Calculated properties

orthorhombic ScHfAg in Cmcm by DFT (r2SCAN) → Sc 3d projected DOS at the Fermi level (states/eV per Sc atom) 1.05, Hf 5d projected DOS at the Fermi level (states/eV per Hf atom) 0.75, Ag 4d projected DOS at the Fermi level (states/eV per Ag atom) 0.071
monoclinic ScNbSi2 in P2/c by DFT (r2SCAN) → Nb quadrupolar coupling magnitude 17.2 MHz, Nb NQR frequency ν_NQR (highest line) 2.85 MHz
orthorhombic Zr2CuAg in Pmma by DFT (r2SCAN) → mean atomic volume 18.8 Å³/atom
tetragonal Mg2IrAg2 in I4/mmm by DFT (r2SCAN) → color coordinate L* 85, a* (CIELAB colour) 1, yellowness (b*) 12, CIE 1976 a,b chroma 12
tetragonal Y5Te in P4/mmm by DFT (r2SCAN) → Te-site V_zz 18.4 ×10²¹ V/m², EFG asymmetry parameter η at the Te site 0.00
monoclinic AuRhSe4 in C2/m by DFT (r2SCAN) → avg. Bader vol. (Au) 22.7 Å³, avg. Bader vol. (Rh) 15.6 Å³, avg. Bader vol. (Se) 22.3 Å³
MgCu4Sn in F-43m by DFT (r2SCAN) → shortest Cu–Cu distance 2.46 Å, nearest-neighbour Cu–Sn distance 2.90 Å, nearest-neighbour Mg–Cu distance 2.90 Å
monoclinic KNa2CrF6 in P2_1/c by r2SCAN+U → electron effective mass for density of states calculations 30 m₀, CB effective density of states at 300 K 4.1e+21 per cm³, spacing of the two lowest conduction bands in the spin channel of the CBM 0.00 eV, energy separation to the opposite-spin conduction band minimum 0.83 eV, effective hole mass 45 m₀, hole DOS mass m_dh 20 m₀
cubic Fr2NaYbF6 in Fm-3m by DFT (r2SCAN) → Fr-site V_zz -0.083 ×10²¹ V/m², EFG asymmetry parameter η at the Fr site 0.00, Na-site V_zz -0.024 ×10²¹ V/m², EFG asymmetry parameter η at the Na site 0.00, Na quadrupolar coupling magnitude 0.060 MHz, Na NQR frequency ν_NQR (highest line) 0.030 MHz
monoclinic Y2Cu3Zn in Cm by DFT (r2SCAN) → real dielectric function ε_1(633 nm) -11, imaginary part of the dielectric function at 633 nm 14
LuTaB4 in Immm by DFT (r2SCAN) → real dielectric function ε_1(633 nm) -0.78, imaginary part of the dielectric function at 633 nm 21
triclinic C6H20N4Si in P-1 by r2SCAN+rVV10 → ⟨q_Bader⟩(N) -0.98 e, ⟨q_Bader⟩(H) 0.05 e, ⟨q_Bader⟩(Si) 3.09 e, ⟨q_Bader⟩(C) -0.04 e
monoclinic ordered NiGe0.25Si0.75 in Pm by DFT (r2SCAN) → Ni 3d orbital occupancy per atom 8.9, centroid of the occupied Ni 3d PDOS (E_F = 0) -2.95 eV, Ge 4s orbital occupancy per atom 1.5, centroid of the occupied Ge 4s PDOS (E_F = 0) -9.44 eV, Ge 4p orbital occupancy per atom 2.9, centroid of the occupied Ge 4p PDOS (E_F = 0) -4.58 eV
monoclinic GaSi2Te6 in C2/c by r2SCAN+rVV10 → density of electronic states at ε_F 0.44 per eV per atom
quaternary Heusler MnCoRhSn in F-43m by DFT (r2SCAN) → magnetization M 1.29 Bohr magnetons per atom [experiment: saturation moment per atom 1.208 μB (5 K, SQUID magnetometry)]
GdMnO3 in Pnma by r2SCAN+U → energy above the ground-state hull 0.0 meV per atom, crystallographic density D_x 7.41 g/cm3
tetragonal ordered Zr0.5Ti0.5Pd3 in P4/mmm by DFT (r2SCAN) → density of electronic states at ε_F 0.23 per eV per atom
double perovskite Sr2GdIrO6 by DFT (r2SCAN) → E_form -2.56 eV atom⁻¹
orthorhombic Sr2Zn3Ga5 in Ibam by DFT (r2SCAN) → avg. Bader vol. (Sr) 19.0 Å³, avg. Bader vol. (Zn) 19.0 Å³, avg. Bader vol. (Ga) 21.5 Å³
ZrFe4Ir in F-43m by DFT (r2SCAN) (remark: metallic, and in good metals electrons carry most of the heat) → Pugh's ductility index (B/G) 2.10, longitudinal sound velocity v_L 5.40 km/s, transverse speed of sound 2.91 km/s, mean sound velocity v_m 3.25 km/s, Debye characteristic temperature 405 K, κ_L,min 1.1 W/(m K)
orthorhombic Mg5Ag2In2 in Cmce by DFT (r2SCAN) → spectral width of the hyperbolic regime 0.00 eV, mean imaginary dielectric constant ε₂ due to interband transitions at wavelengths of 800 to 2500 nm 62
rhombohedral Sc4Au2ZnGa in R-3m by DFT (r2SCAN) → unscreened free-electron (Drude) plasma energy 4.42 eV, lowest bare plasma energy over all polarisations 4.30 eV, lowest volume plasmon energy E_p 13.05 eV, opaque-surface solar absorptance α_sol 49 %, visible transmittance T_vis at a film thickness of 10 nm 34 %, spectral width of the hyperbolic regime 0.00 eV
tetragonal Ba4H4ICl3 in P4mm by r2SCAN+rVV10 → energy above the ground-state hull 19 meV per atom, cohesive energy 3.75 eV atom⁻¹, crystallographic density D_x 4.42 g/cm3, spin-orbit-corrected formation energy per atom -1.783 eV atom⁻¹
orthorhombic CaScNi2Ga in Imm2 by DFT (r2SCAN) → density of electronic states at ε_F 0.74 per eV per atom
rhombohedral LuCd2SbO6 in R3 by r2SCAN shifted to the HSE06 gap → n_o(589 nm) 2.05, index of refraction along c at a wavelength of 589 nm 2.00
double perovskite Ba2DyReO6 by DFT (r2SCAN) → E_form -2.94 eV atom⁻¹
La3Pd3Ga in C2/m by DFT (r2SCAN) → avg. Bader vol. (La) 23.8 Å³, avg. Bader vol. (Pd) 26.8 Å³, avg. Bader vol. (Ga) 18.8 Å³
monoclinic Y4GeTe2Se in P2/m by r2SCAN+rVV10 → ρ × λ (worst axis) 36.1 ×10⁻¹⁶ Ω m²
orthorhombic Ca2Ni5Ga4 in Fmmm by DFT (r2SCAN) → Ni 3d orbital occupancy per atom 8.9, centroid of the occupied Ni 3d PDOS (E_F = 0) -1.90 eV, Ga 4s orbital occupancy per atom 1.3, centroid of the occupied Ga 4s PDOS (E_F = 0) -6.82 eV, Ga 4p orbital occupancy per atom 2.6, centroid of the occupied Ga 4p PDOS (E_F = 0) -3.14 eV
tetragonal Ca2PtCu4Ge3 in P-4m2 by DFT (r2SCAN) → unscreened free-electron (Drude) plasma energy 5.01 eV, lowest bare plasma energy over all polarisations 2.28 eV, lowest volume plasmon energy E_p 14.06 eV, −ε_1/ε_2 at 633 nm 0.96, opaque-surface solar absorptance α_sol 33 %, visible transmittance T_vis at a film thickness of 10 nm 37 %
tetragonal ThMn2Ge2 in I4/mmm by DFT (r2SCAN) → logarithmic derivative of the magnetic moment with respect to volume 0.69, bulk modulus 97.0 GPa
orthorhombic HfMnSi in Pnma by DFT (r2SCAN) → magnetization M 0.00 Bohr magnetons per atom